{"formula": "MnFe6Co", "sg": "#25", "xc": "BEEF-vdW", "net spin moment [Bohr magnetons per atom]": 2.29}
{"formula": "NbIr", "sg": "P4/mmm", "case": "-0.8% biaxial strain in the (100) plane", "xc": "r2SCAN", "volume per atom [Å3/atom]": 15.7, "measured": "unstrained NbIr (P4/mmm): volume 15.68 Å³/atom (diffraction)"}